crystal, space group, case, expt., theory, remark, result
cubic Ca2AuN, No. 225, P = 5 GPa, -, PBEsol, doubtful: the gap is so narrow that the bands may be inverted, average electron effective mass 0.13 m_e
LiBiTi2O6, R3, -, -, r²SCANh, -, computed band gap 3.76 eV
hexagonal gallium monophosphide, -, [11-20] axis strained uniaxially by +2.4%, unstrained GaP (F-43m): volume = 20.24 Å³/atom (diffraction), PBEsol, -, volume 20.3 Å³ per atom
orthorhombic BaSrZr2O6, No. 38, +3.38% [100]/[010] shear strain, -, GW (G0W0 from PBE), -, computed band gap 4.58 eV
hexagonal HfMoN2, No. 187, +2.25% [11-20]/[0001] shear strain, -, r2SCAN, -, computed band gap 0.00 eV
Ga2TeSe, R3m, -1.2% biaxial strain in the (0001) plane, -, r²SCAN+D3(BJ), -, softest optical mode frequency at q = 0 (negative if unstable) 52.38 cm⁻¹
trigonal TaSiC2, No. 156, "uniaxial ε_[0001] = +2.25%, ε⊥ = 0", -, PBE, -, mean NN distance 1.986 Å; min. Si–1NN distance 1.932 Å; longest center-to-vertex distance in the Si coordination polyhedron 2.015 Å
rutile-type manganous fluoride, -, -, -, PBE+U, -, net magnetic moment μ 0.00 μ_B/atom
hexagonal LaFe3Si2, No. 191, "collinear AFM, moments changing sign from one (0001) plane to the next", -, r2SCAN, -, net magnetic moment μ 0.00 μ_B/atom
monoclinic WSSe, No. 8, "uniaxial ε_[010] = +3%, ε⊥ = 0", "WSSe (P3m1): optical gap = 1.9 eV (film, 1 layer, 0 K, photoluminescence)", HSE06@PBE, -, computed band gap 1.30 eV
trigonal ordered In0.5Al0.5N, No. 156, [0001] axis strained uniaxially by +1.5%, -, PBEsol, -, energy relative to the unstrained structure 2.459 meV atom⁻¹; uniaxial stress σ (positive in tension) 4.280 GPa
monoclinic PtNi7Ge2Si6, No. 6, "(010) biaxial strain, ε = +2.4%", -, PBEsol, -, N(E) within ~0.4 eV of EF 0.314 states/eV per atom; energy relative to the unstrained structure 8.349 meV atom⁻¹; mean biaxial stress (tension positive) 3.710 GPa
NaSn2As2, R-3m, -1.5% biaxial strain in the (0001) plane, "unstrained NaSn2As2 (R-3m): band gap = 0 eV (a metal, no gap)", r2SCAN, -, computed band gap 0.00 eV
VPt3SSe7, P3m1, -, -, PBE, -, net magnetic moment μ 0.12 μ_B/atom
cubic Ag3Zn, No. 221, -, -, SevenNet-l3i5 (machine-learned potential), without LO-TO splitting, maximum zone-center phonon frequency (no LO-TO splitting) 151 cm⁻¹
rhombohedral Nb4VC5, No. 166, "(11-20) biaxial strain, ε = +1%", -, PBEsol, -, lattice constant c 38.24 Å; ρ 7.477 g cm⁻³; mean NN distance 2.188 Å; min. Nb–1NN distance 2.213 Å; longest center-to-vertex distance in the Nb coordination polyhedron 2.243 Å; εzz (z normal to the (11-20) plane) -0.641 %
monoclinic ordered NiGe0.25Si0.75, No. 6, -, -, PBEsol, -, ρ 6.671 g cm⁻³; mean NN distance 2.282 Å; unit-cell parameter a 5.204 Å; length of lattice vector b 3.345 Å; lattice constant c 5.600 Å; conventional unit-cell parameter β 90.10 deg
tetragonal Cu2GaBS4, No. 82, -, -, PET-OMAD-S (machine-learned potential), -, bulk modulus B0 99 GPa
Ge3Si3N8, Pm, +0.75% uniaxial strain along [100], -, HSE06@PBE, -, computed band gap 4.82 eV
cubic NbMnCoAl, No. 216, -, -, PBE, without LO-TO splitting, maximum zone-center phonon frequency (no LO-TO splitting) 324 cm⁻¹
tetragonal ordered Sn0.25Si0.25Ge0.5, No. 115, -, -, PBE, -, unit-cell parameter a 4.159 Å; lattice constant c 5.933 Å; ρ 4.726 g cm⁻³; mean NN distance 2.515 Å
tetragonal Fe3Co2Ni, No. 123, "(001) biaxial strain, ε = -2.4%", -, PET-OMat-S (machine-learned potential), -, volume 11.4 Å³ per atom
monoclinic HfPtSe4, No. 10, "(100) biaxial strain, ε = +2.4%", -, SevenNet-0+D3(BJ) (machine-learned potential), -, energy relative to the unstrained structure 6.250 meV atom⁻¹; mean biaxial stress (tension positive) 1.899 GPa
Cs4BaBr6, R-3c, -, -, PBEsol, doubtful, mh* (harmonic average over directions) 3.056 m_e
hexagonal Mo3ReS8, No. 187, P = 2 GPa, -, LDA, -, N(E) within ~0.4 eV of EF 0.250 states/eV per atom
monoclinic Ti2IrNiSi2, No. 11, -, -, r2SCAN, -, formation energy -0.95 eV atom⁻¹
rhombohedral InAlNSb, No. 160, -, -, rSCAN, -, formation energy -0.11 eV atom⁻¹
tetragonal GeSn4S2Te3, No. 107, -, -, PET-MAD-S 1.6 (machine-learned potential), -, volume 28.9 Å³ per atom
tetragonal Hf2GeSiO8, No. 82, -, -, PBEsol, doubtful, formation energy -3.00 eV atom⁻¹
B2 YZn, No. 221, "(111) biaxial strain, ε = -1%", -, LDA, without LO-TO splitting, maximum zone-center phonon frequency (no LO-TO splitting) 159 cm⁻¹
Ba2LaNbO6, Fm-3m, -, -, RPBE, without LO-TO splitting, maximum zone-center phonon frequency (no LO-TO splitting) 757 cm⁻¹
rhombohedral YLuO3, No. 161, -, -, PET-MAD-S 1.6+D3(BJ) (machine-learned potential), -, volume 13.9 Å³ per atom